Computed values

According to r2SCAN+rVV10, Pb$_4$SnTe$_5$ (No. 166) (-2% biaxial strain in the (0001) plane) has an energy relative to the unstrained cell of 5.792 meV/atom and a mean in-plane stress, positive in tension of -1.385 GPa.
Experiment gives unstrained MgO (Fm-3m) a band gap of 7.8 eV. At the SCAN+rVV10 level, magnesia (No. 136) (-0.5% uniaxial strain along [110]) shows a computed band gap of 4.1 eV.
At the MS-B86bl level, Mg$_2$BC$_2$ (No. 139) shows a density of states within about 0.2 eV of the Fermi level of 0.189 states/eV per atom.
At the MS-PBEl level, MgZrAuZn (F-43m) shows a volume of 18 Å³ per atom.
According to vdW-DF2, MoF$_2$Cl$_2$ (No. 13) (at 4.5 GPa) has a net moment of 0.4 μB per atom.
At the r²SCAN level, ZrIrSb (F-43m) (-2.4% biaxial strain in the (001) plane) shows an energy relative to the unstrained cell of 21.83 meV/atom and a mean in-plane stress, positive in tension of -7.015 GPa.
According to HISS, RhAg$_4$ (No. 87) (+2.4% uniaxial strain along [001]) has a computed band gap of 0.0 eV.
At the HSE level, Cd1 Cu2 Ge1 S1 Se3 (No. 8) shows a computed smallest direct gap of 1.078 eV and a hole mass (harmonic mean over directions) of 0.293 m_e.
At the r2SCAN+SOC level, ordered Al$_{0.5}$Ga$_{0.5}$Co (No. 225) shows a computed band gap of 0.0 eV.
At the r2SCAN+rVV10 level, TlTeH (P-1) shows a volume of 30 Å³ per atom.
At the rVV10 level, SnReS2Se2 (P-6m2) shows a density of states within about 0.2 eV of the Fermi level of 0.487 states/eV per atom, an elastic constant C11 of 116.3 GPa, an elastic constant C12 of 74.36 GPa, an elastic constant C13 of 13.84 GPa, an elastic constant C33 of 56.42 GPa and an elastic constant C44 of -10.52 GPa.
According to optB88-vdW, PtI$_2$Br$_2$ (No. 10) has an energy of formation of -0.5 eV per atom.
At the PET-MAD-S 1.6 (machine-learned potential) level, Ba$_2$Zn$_4$Bi$_3$P (No. 21) (+1.5% biaxial strain in the (001) plane) (remark: doubtful: it relaxed to a cell whose proportions differ from the given one's by over 8%) shows a lowest optical phonon at the zone centre (negative if imaginary) of 36.69 cm⁻¹.
According to rVV10, CrGa$_2$S$_4$ (No. 164) has a lowest optical phonon at the zone centre (negative if imaginary) of 26.29 cm⁻¹.
At the GGA-PBEsol level, Mg$_2$SnTe$_3$ (No. 164) shows a lowest optical phonon at the zone centre (negative if imaginary) of 57.58 cm⁻¹.
According to MACE-MPA-0 (machine-learned potential), Na$_2$TiCrS$_4$ (No. 10) has a lowest optical phonon at the zone centre (negative if imaginary) of 82.27 cm⁻¹.